Computed values

## KLiF2 (C2/c)
r²SCAN+rVV10 results
shear modulus: 18 GPa
Young's modulus: 47 GPa

## Ta3Al2N (P4_132)
DFT (PBEsol) results
bulk modulus: 226 GPa

## TiIr (Pm-3m)
DFT (r2SCAN) results
volume: 15.0 Å³/atom
experimental value: TiIr (P4/mmm): volume 14.74 Å³/atom (diffraction)

## Ag16Hg8Ge7IrO32 (P1)
DFT (r2SCAN) results
net magnetic moment: 0.00 μB/atom